DFT results

* rutile CrO2 (space group P42/mnm, #136): r²SCAN (remark: not the ground state) mass density 4.903 g/cc, ⟨d_NN⟩ 1.886 Å, unit-cell parameter a 4.445 Å, unit cell dimension c 2.880 Å, mean distance between the chromium site and the 6 closest atoms 1.899 Å; vs expt.: density 4.9 g/cm³, a = 4.421, c = 2.916 Å (rutile)
* Cu2VSeO3 (space group Cm): LDA+U maximum site-projected spin moment 0.277 μ_B